RPBE//r2SCAN+rVV10 run on (11-20) face of 4H-SiC, initially bare, after uptake of 1.9 Br per square nanometre, reaction Br(g) → Br(surface), 1.07 nm^2 surface supercell (remark: r2SCAN+rVV10 missed its lab check on metals) finished: integral reaction energy at this coverage, averaged from zero coverage = -2.49 eV
rev-vdW-DF2 run on β-Si₃N₄(0001) covered with NH₂ (6.0 nm⁻²) and NH (6.0 nm⁻²), band of the Si-N stretch of NH2 bonded to Si (mixed with the motion of the slab's own bonds; 4 modes per cell) at the reacting site before the step N-H* + SiMe3(NMe2) → N-SiMe2(NMe2)* + CH4, supercell cross-section 1.5 nm² (remark: not checked against measurements) finished: per-cell infrared absorption intensity for light polarized normal to the surface = 77 km/mol
HSE06 on r2SCAN geometries run on a-InGaZnO (In:Ga:Zn = 2:3:1), In atom (neighbours O at 2.07, 2.09 and 2.12 Å; nearest metal Ga at 3.09 Å; 2.63 Å from the defect) with the most spin in its sphere at an O vacancy holding one H (charge 0; as H on metal; the missing O was bonded to 1 In and 2 Ga; nearest metals Ga at 1.8 Å, Ga at 2.0 Å, In at 2.5 Å, In at 2.6 Å and Ga at 3.5 Å) (remark: not checked against measurements; a learned potential made the glass; it may ionize in a larger cell; this method's Ga and In couplings were 30 to 70% too small in two measured radicals; the isotropic part lacks core polarization; this form is never the stable one in HSE06) finished: isotropic ¹¹⁵In HFCC = 5868 MHz, A_min(¹¹⁵In) (hyperfine principal value of smallest magnitude) = 5804 MHz, intermediate-magnitude principal value of the ¹¹⁵In hyperfine tensor = 5806 MHz, principal hyperfine parameter A_ii of ¹¹⁵In (largest in magnitude) = 5993 MHz
HSE06 hybrid DFT run on alpha-quartz GeO₂, nitrogen–yttrium complex (N_{O}–Y_{Ge}), charge +1, spin 1/2, about C1 symmetry, nucleus: O with 2 Ge at 1.79 to 1.81 Å and 1 Y at 2.81 Å, 2.85 Å from the atom with the most spin (remark: a lower, rearranged state exists) finished: oxygen-17 hyperfine interaction tensor eigenvalue closest to zero = 2.43 MHz, ¹⁷O HFC principal value A_ii (second largest in magnitude) = 3.95 MHz, principal component of A(¹⁷O) with the largest absolute value = 4.35 MHz, core contribution to the ¹⁷O Fermi contact term = 0.28 MHz
LAK ΔSCF on r2SCAN geometries run on Ga-Zn-O in the amorphous phase (Ga:Zn at. ratio 1:2), nearest metal to an H on metal at an O vacancy holding one H (charge -1; with two electrons trapped on metals) (remark: not checked against measurements; a learned potential made the glass; without the cell's charged background, about 0.2 eV higher per unit of positive charge; some sites may ionize in a larger cell; some sites include a lasting rearrangement of the glass; most sites are probably less stable than at charge +1) finished: mean Ga 2p core-level binding-energy shift over 10 Ga sites (relative to the Ga mean in the defect-free film) = -0.09 eV, lowest Ga 2p chemical shift from the mean gallium binding energy in the defect-free film (10 sites where the atom is gallium) = -0.62 eV, Ga 2p core-level binding energy shift relative to the Ga average in the defect-free film (maximum over 10 sites where the atom is Ga) = 0.65 eV, mean Zn 2p core-level binding-energy shift over 13 Zn sites (relative to the Zn mean in the defect-free film) = -0.06 eV, lowest Zn 2p chemical shift from the mean zinc binding energy in the defect-free film (13 sites where the atom is zinc) = -0.32 eV, Zn 2p core-level binding energy shift relative to the Zn average in the defect-free film (maximum over 13 sites where the atom is Zn) = 0.24 eV
r2SCAN-D4//ωB97X-D3(BJ) run on the gas-phase dissociative ionization e⁻ + Hf(MeCp)(NMe2) → Hf(MeCp) + NMe2⁺ (rearranged) + 2 e⁻ (remark: not checked against measurements; a ground state's spin is unsure) finished: E_th (thermochemical, 0 K) = 9.74 eV
r2SCAN meta-GGA run on amorphous In-Ga oxide (In:Ga = 2:1), O atom (bonded to 1 In and 2 Ga at 1.86 to 2.22 Å), defect-free, quenched sample 8 (remark: such values missed their lab check; a learned potential made the glass) finished: ¹⁷O quadrupole coupling constant (C_Q) = 4.91 MHz, asymmetry η_Q of the quadrupole coupling tensor = 0.49
HSE06 hybrid DFT run on α-Al₂O₃ (space group R-3c, #167), calcium-for-aluminum substitution (Ca_{Al}), charge +2, spin 3/2, about C3 symmetry, nucleus: Al with 6 O at 1.85 to 1.97 Å, 1.88 Å from the atom with the most spin, mean of 3 alike (remark: the ground state is unsure; the isotropic part lacks core polarization) finished: ²⁷Al Fermi contact coupling A_iso = -3.77 MHz, ²⁷Al dipolar hyperfine coupling b (A_∥ = a_iso + 2b) = 0.27 MHz
LDA on rescaled PBEsol geometries run on Co (20-21) (space group P6₃/mmc, #194), vicinal, unreconstructed, terrace plane: (10-11), terrace termination: short d_12, edge termination: 2nd lowest PBEsol energy, min. CN: 6 (Co) (remark: not checked against measurements) finished: workfunction = 4.9 eV [experiment: Co (hcp, P63/mmc): work function = 4.92 eV (He I UPS)]
TASK on r2SCAN geometries run on R3m InGaZnO₄ with 11.1% of the Ga atoms replaced by Te (1.4×10²¹ cm⁻³), crystalline, Ga and Zn in distinct layers, ordered neutral dopants, lattice constants fixed at pristine r2SCAN values, dopant site symmetry m, SOC neglected (remark: not checked against measurements; another form is close in energy, and other methods may prefer it; the conduction band edge is ill-defined) finished: doping-induced energy shift of the lowest sublevel of the split minority-spin conduction band minimum = -2.327 eV, spectral weight w of the lowest-lying sublevel of the minority-spin conduction-band edge = 22 %, shift of the second-lowest minority-spin CBM-derived level upon doping = 0.245 eV, 2nd-lowest E_c sublevel spectral weight (minority spin) = 12 %, energy shift with doping of the third-lowest level split from the conduction band edge (minority spin) = 0.453 eV, share of spectral weight in the third-lowest sublevel of the split CBM, minority spin = 63 %
RPBE//r2SCAN+rVV10 run on initially bare monoclinic WO3(001), after replacing 5.5 O per nm² by 2 Br each, 1.08 nm² cell (remark: a rebuilt layer, which a real surface needn't reach) finished: change in vacuum level on surface modification, aligned to the potential in the slab interior = -0.03 eV
rev-vdW-DF2 run on CH₃CH₂O adsorbed on Ru(0001) precovered with 0.6 cymene per nm², 1.59 nm² cell, cymene: p-cymene finished: nearest surface Ru distance from adsorbate O = 2.14 angstrom, d_C–H of the adsorbed species = 1.10 angstrom, internal C-C bond length of the adsorbate = 1.51 angstrom, d_C–O of the adsorbed species = 1.45 angstrom
r2SCAN+rVV10 run on hydroxylated rutile SnO₂(110) with 4.7 terminal and 4.7 bridging OH per nm², Ga atom (in C2H6GaO; bonded to O and C, and to 2 O of the surface) of the adsorbed product of the step O-GaEt2* + H2O → O-GaEt(OH)* + C2H6 (earlier: GaEt3 binds at O-H and loses Et as C2H6), adsorbed at an areal density of 0.78/nm² (remark: the product may have lower forms) finished: interatomic distance between bonded Ga and O atoms = 1.84 angstrom, interatomic distance between bonded Ga and C atoms = 1.95 angstrom, shortest Ga(adsorbate)–O(surface) bond length = 1.91 angstrom, longest Ga–O(surf) bond length = 1.95 angstrom, vertical position with respect to the top non-H surface atom prior to adsorption = 0.8 angstrom
LC-ωPBE-D3(BJ)/SMD//B3LYP-D4 with no outer waters run on aqueous complexation of the [Sn(H₂PO₄)(H₂O)₄]⁺ cation by the H₂PO₄⁻ anion to produce [Sn(H₂PO₄)₂(H₂O)] + 3 H₂O, ligand, in any protonation state: phosphate (remark: the same calculation in ωB97M-V/SMD missed its lab check; the method's mean absolute error on like measurements is 10.4 log units) finished: base-10 logarithm of the binding constant K at 25 °C = 12.3
r2SCAN+rVV10 run on α-cristobalite SiO2(101) with 4.9 single silanols per nm², band of the antisymmetric deformation of CH3 bonded to Si (6 modes per cell) at the reacting site before the step O-SiMe3* + MoO2Cl2 → O-MoO2Cl* + SiMe3Cl (earlier: SiMe3(NMe2) binds at O-H and loses NMe2 as HNMe2), 1.6 nm² cell (remark: such values missed their lab check in r2SCAN+rVV10) finished: ν̃_harm of the band's lowest-wavenumber component = 1434 cm^-1, harmonic wavenumber of the highest mode in the band = 1465 cm^-1, harmonic wavenumber for polarization perpendicular to the surface = 1460 cm^-1, harmonic vibrational wavenumber for polarisation in the surface plane = 1448 cm^-1
HSE06 hybrid DFT run on O vacancy with added NH near the interface of amorphous HfO₂ on amorphous In₂O₃, 5.4 Å from interface 1 on the amorphous HfO₂ side (remark: one site in one model; a nearby site is lower; a lower state of another sort isn't counted; a lower structure may be missing; the passivant doesn't stay bonded at the defect; includes a wider rearrangement of the stack; an unsure charge correction; its depth differs with its charge; not checked against measurements) finished: ΔE of passivation exchanging atoms with molecular N₂ and H₂ (negative means exothermic), E_F = midgap of amorphous In₂O₃ = -1.34 eV, NH₃ passivation energy with H₂ as by-product, negative when exothermic, Fermi level mid-gap in amorphous In₂O₃ = -0.22 eV
rev-vdW-DF2 run on otherwise H-passivated (110) surface of Si, band of the Si-H stretch of SiH bonded to three Si (mixed with the Ge-H stretch of GeH3 bonded to Si; 3 modes per cell) at the reacting site after the step Ge2H6(g) → GeH3* + GeH3* (at two bonded surface atoms (bare Si and bare Ge)), supercell cross-section 1.3 nm² (remark: the product may have lower forms) finished: average bond length for the stretching mode = 1.504 angstrom
r2SCAN meta-GGA run on Zr at the Cu(111)/Al-terminated wurtzite AlN(0001) coincidence interface, substituting for Cu 1.2 Å from the interface plane, one solute atom per 0.72 nm², matched at 13:9 surface cells, rotated by 13.9°, AlN strained by -2.2% and -2.2% (remark: not checked against measurements; an idealized interface, with no sites tried inside the AlN) finished: E_seg relative to a substitutional site in bulk Cu (negative if bound) = -0.24 eV
RPBE + defect scattering theory run on PtAl (space group P2₁3, #198), O at a vacancy of Pt near Pt on Al's site (remark: not checked against measurements; only the initial slope, as a whole at.% may add far less) finished: Δρ_0/c in the dilute limit = 155 μΩ cm per at.%
RPBE//rev-vdW-DF2 run on Al(CH₃)₃ on Al/Sc-terminated Al₃Sc(111) with preadsorbed Cp (3.0 nm⁻²), cell cross-section 2.03 nm^2 (remark: the same calculation in rev-vdW-DF2 missed its lab check on clean surfaces; the surface itself rearranges; may include a further rebuilding of the surface) finished: ΔE_ads (negative for stable adsorption) = 0.19 eV
r2SCAN meta-GGA run on InGaZnO₄ (amorphous, quench rate = 3 K/ps), O atom (bonded to 2 In and 2 Zn; 3.25 Å from the defect) at an O vacancy (charge +2; the missing O was bonded to 1 Ga and 2 Zn; nearest metals Zn at 2.1 Å, Ga at 2.1 Å, Zn at 2.9 Å, In at 2.9 Å and Ga at 3.1 Å) (remark: such values missed their lab check; a learned potential made the glass; includes a lasting rearrangement of the glass) finished: ¹⁷O quadrupole coupling constant (C_Q) = 2.80 MHz, asymmetry η_Q of the quadrupole coupling tensor = 0.77
r2SCAN+rVV10 run on W(110)-(2×1)-O surface, 0.5 ML O in threefold hollows, band of the umbrella of CH3 bonded to Si (3 modes per cell) at the reacting site after the step SiMe3(NMe2) → SiMe3* + NMe2*, supercell cross-section 1.1 nm² (remark: not checked against measurements; the product may have lower forms) finished: per-cell infrared absorption intensity for light polarized normal to the surface = 13 km/mol
DD-PBE0 on HSE06 geometries run on antiferrodistortive SrTiO₃, platinum-for-titanium substitution (Pt_{Ti}), charge -1, spin 1/2, about C1 symmetry, nucleus: O with 1 Ti at 1.81 Å, 1 Pt at 2.17 Å and 3 Sr at 2.53 to 2.91 Å, 2.17 Å from the atom with the most spin (remark: some of the distortion may be the host's own) finished: isotropic hyperfine interaction with the oxygen-17 nucleus = -129 MHz, A_dip(¹⁷O) (A∥ = A_iso + 2A_dip) = -16.6 MHz, ¹⁷O C_Q = -3.29 MHz, N↑ − N↓ in the atom's Voronoi cell = 0.112 electrons
HSE06 on r2SCAN geometries run on amorphous In-Ga oxide (In:Ga = 1:2), O atom (bonded to 2 In and 1 Ga; 3.78 Å from the defect) at interstitial H (charge -1; as a hydroxyl; nearest metals Ga at 2.5 Å, Ga at 2.6 Å, In at 2.6 Å, Ga at 2.8 Å and In at 2.8 Å) (remark: such values missed their lab check; a learned potential made the glass; metals trap two of the electrons, and in HSE06 such forms are almost never as stable as charge +1; includes a lasting rearrangement of the glass) finished: ¹⁷O quadrupole coupling constant (C_Q) = 6.28 MHz
r2SCAN+rVV10//rev-vdW-DF2 run on solid Ir(C5Me5)(cod), molecular crystal, space group P21/c, Z = 4 in the primitive cell, hypothetical structure based on the Co analogue (remark: the same calculation in rev-vdW-DF2 missed its lab check on differences between like compounds; melting and decomposition are ignored) finished: decadic logarithm of the saturation pressure p_sat in Pa at 25 °C = -3.3, decadic logarithm of the saturation pressure p_sat in Pa at 75 °C = -0.4, decadic logarithm of the saturation pressure p_sat in Pa at 125 °C = 1.7, decadic logarithm of the saturation pressure p_sat in Pa at 175 °C = 3.3, sublimation temperature T_sub at a vapour pressure of 1 mmHg = 411 K
RPBE on rescaled rev-vdW-DF2 geometries run on S occupying an interstitial site under the Ni-terminated (100) surface of delta-Ni₂Si, axis convention b < a < c, θ(S) = 1.9 nm⁻², preferred site 0–2.15 Å deep (remark: the same calculation in rev-vdW-DF2 missed its lab check on pure metals; a host atom moved far off its site) finished: energy referenced to sulfur adsorbed on the surface = 2.65 eV
ωB97M-V//ωB97X-D3(BJ) run on gas-phase protolysis Ti(N(CH3)2)4 + (CH3)3CNH2 → Ti((CH3)3CNH)(N(CH3)2)3 + HN(CH3)2 finished: Eckart tunneling correction factor for the highest transition state at 100 °C = 2.9, Eckart tunneling correction factor for the highest transition state at 200 °C = 1.9, Eckart tunneling correction factor for the highest transition state at 300 °C = 1.6, Eckart tunneling correction factor for the highest transition state at 400 °C = 1.4
LAK on r2SCAN geometries run on a-InGaZnO (In:Ga:Zn = 1:4:1), O atom (bonded to 1 In, 1 Ga and 1 Zn; 3.71 Å from the defect) at interstitial H (charge -1; as a hydroxyl; nearest metals Ga at 2.5 Å, Ga at 2.7 Å, In at 2.7 Å, In at 2.7 Å and Zn at 2.8 Å) (remark: such values missed their lab check; a learned potential made the glass; metals trap two of the electrons, and in HSE06 such forms are almost never as stable as charge +1; includes a lasting rearrangement of the glass) finished: ¹⁷O quadrupole coupling constant (C_Q) = 4.66 MHz
HSE06 hybrid DFT run on defect complex of an O vacancy and 2 N substituted for 2 adjoining O in the vicinity of the a-SiO₂–a-InGaZnO₄ interface (structural model 2), 1.3 Å from interface 2 on the amorphous InGaZnO₄ side (remark: one site in one model; the glass itself may hold the carrier; the defect moves or rebonds away from this site; includes a wider rearrangement of the stack; an unsure charge correction; this method missed its lab check) finished: (+5/0) charge transition level above the VBM of amorphous InGaZnO₄ = 1.88 eV
r2SCAN ΔSCF on r2SCAN+rVV10 geometries run on pristine Si₀.₅Ge₀.₅(100) with buckled dimers in a p(2×2) arrangement, C atom (bonded to 3 H and N; one of 2 alike) of intact adsorbed HNMe2, adsorbed at an areal density of 0.82/nm² (remark: not checked against measurements; one random arrangement of the alloy) finished: C 1s CLS referenced to C bonded to 3 H and N in free HNMe2 molecule = -0.05 eV, initial-state part of the C 1s shift (relative to C bonded to 3 H and N in gaseous HNMe2) = 2.08 eV, final-state (screening) part of the C 1s shift (relative to C bonded to 3 H and N in gaseous HNMe2) = -2.13 eV
ωB97X-D3(BJ) run on the transition state of the gas-phase protolysis TaBr4F + HF → TaBr3F2 + HBr, singlet path finished: r_H–Br (forming bond) = 1.63 angstrom, H–Br Mayer bond order (forming bond) = 0.59
r2SCAN meta-GGA run on titanium substituting for nickel at the Σ5 (210)[001] symmetric tilt grain boundary in fluorite NiSi₂, most stable site, solute coverage of 1 atom per 1.30 nm² finished: r_min(Ti–Si) measured from the solute = 2.48 angstrom, net atomic charge of the Ti solute (Bader) = 1.21 e, Hirshfeld-projected local moment on the Ti impurity atom = 0.00 μ_B, Ti solute Voronoi volume = 14.6 Å^3